Simulation summary

(001) HoTiGe surface in P4/nmm | RPBE | adsorption energy of H by RPBE -0.22 eV
(010) Ba$_{5}$V$_{5}$O$_{14}$ surface in Cm | r2SCAN | adsorption energy of whole H2 in r2SCAN -0.26 eV
Y$_{36}$Ir$_{12}$O$_{11}$ in P2/m, spin polarization neglected | r2SCAN | volume 21 Å³/atom
Ba$_{3}$O in Cmme | r2SCAN (remark: the magnetic order is undecided) | net magnetic moment 0.1 μB/atom
L12 NbRu$_{3}$ in Pm-3m | r2SCAN | net magnetic moment 0.0 μB/atom
HoVO3 in Pnma | r2SCAN+U+rVV10 | volume 11 Å³/atom; vs experimental value: volume 11.35 Å³/atom (diffraction)
Sr$_{3}$TiO$_{5}$ in I4/mcm | r2SCAN+rVV10 | bulk modulus 87 GPa
(01-11) trigonal SrGe$_{2}$ surface | RPBE | adsorption energy of H by RPBE -0.11 eV